DFT results

According to r²SCAN+rVV10, NbRbCsI<sub>6</sub> (#216) has a density of states within about 0.4 eV of the Fermi level of 0.781 states/eV per atom.

At the DFT-PBEsol level, Sb at the Ta position in CoTa<sub>2</sub> (#140) (1-in-16 replacement) shows a substitution energy of 0.5 eV.

According to DFT-PBEsol, CoIr<sub>2</sub>Ti<sub>4</sub> (#166) has a density of states within about 0.2 eV of the Fermi level of 0.875 states/eV per atom, a spin polarisation near the Fermi level of 20.86 %, a shear modulus (Hill average) of 57.61 GPa, a Young's modulus (Hill average) of 156.8 GPa, an elastic constant C11 of 264.6 GPa and an elastic constant C12 of 145.1 GPa.

According to DFT-PBEsol, SnGaHf<sub>4</sub>N<sub>2</sub> (#187) has a volume of 16 Å³/atom.

At the DFT-PBEsol level, a neutral Hf-on-Zn antisite (site 1 of 4) in Zn<sub>8</sub>Ti<sub>3</sub>Hf (#156) (36-atom cell, μ<sub>i</sub> = μ<sub>i</sub>(pure element)) shows a defect formation energy of 1.2 eV.

At the DFT-HSE06 level, a slab model of the (001) surface of Cu<sub>8</sub>AuNi<sub>2</sub> (ca. 11 Å thick, in the ordered crystal's own setting, outermost Cu sites occupied by Ag) shows a calculated band gap of 0.0 eV.

According to r²SCAN+rVV10, Ca at the Bi position in GeBi<sub>2</sub>Te<sub>4</sub> (#166) (1-in-8 replacement) has a substitution energy of -2.5 eV.

Experiment gives bulk ZnSnO3 (R-3) an optical gap of 3.7 eV (at an unstated temperature, by optical absorption). At the HISS level, the (10-11) ilmenite zinc tin trioxide surface (13.1 Å thick film) shows a calculated smallest direct gap of 3.912 eV.

According to DFT-HSE06, the (010) Au<sub>2</sub>CsP surface (#63) (21.6 Å thick film) has a mean distance to the nearest neighbour of 2.690 Å, a distance between the film's outermost nuclei of 18.83 Å and a shortest distance between two atoms of 2.353 Å.

At the HSE12s+SOC level, the (110) BiRu<sub>2</sub>Sc surface (#225) (6.8 Å thick film) shows a work function of 3.9 eV.

At the DFT-r2SCAN level, the (110) InAu<sub>2</sub>Th surface (#225) (12.5 Å thick film) shows a work function of 4.0 eV.

According to mBEEF, the (100) Pd<sub>4</sub>Ge surface (#65) (6.0 Å thick film) (remark: doubtful) has a density of states within about 0.2 eV of the Fermi level of 0.505 states/eV per atom.

At the TASK level, a slab model of the (100) surface of Zn<sub>4</sub>CdMgO<sub>6</sub> (~13 Å thick ({001} of the parent tetragonal lattice)) shows a calculated smallest direct gap of 2.221 eV.

According to MACE-MPA-0 (machine-learned potential), Te at the N position in Al<sub>6</sub>C<sub>3</sub>N<sub>2</sub> (#166) (1-in-8 replacement) has a substitution energy of 5.1 eV.

According to DFT-r2SCAN, ZnAuNb<sub>4</sub>C<sub>2</sub> (#187) has a density of states within about 0.4 eV of the Fermi level of 0.457 states/eV per atom.

According to DFT-PBEsol, the (0001) Al<sub>4</sub>Cu<sub>2</sub>Fe surface (#166) (6.6 Å thick film) has a work function of 4.4 eV.